DFT results

ordered K0.5Na1.5S (P-4m2) | HLE16 | calculated electronic band gap: 4.16 eV
Ti-Fe compound Ti4Fe (I4/m), at 12 GPa | r2SCAN-L | volume per atom: 14.2 Å³ per atom
TiMoN2 (titanium molybdenum nitride) (Amm2), lattice fixed to that of WMoN2 | HSE06 | calculated electronic band gap: 0.00 eV
K2Se (Pnma) | r2SCAN | calculated smallest direct gap: 2.545 eV
zinc-blende GaN (F-43m), at 12 GPa | r2SCAN (remark: without LO-TO splitting) | ω_max(Γ): 590 cm⁻¹; vs lab value: GaN (F-43m) at ambient pressure: highest zone-centre phonon = 552 cm⁻¹
ordered Al0.75In0.25P0.5As0.25Sb0.25 (P1) | GFN1-xTB (tight binding) | longitudinal sound velocity vl (polycrystalline): 3.599 km s⁻¹ | aggregate shear-wave velocity VS: 2.404 km s⁻¹ | Debye temperature derived from elastic moduli: 276.4 K
LaNiO4 (lanthanum nickel oxide) (P-1) | r2SCAN | heat of formation: -1.89 eV atom⁻¹
Cd4BeSe2Te3 (Imm2) | r2SCAN0 | calculated smallest direct gap: 2.417 eV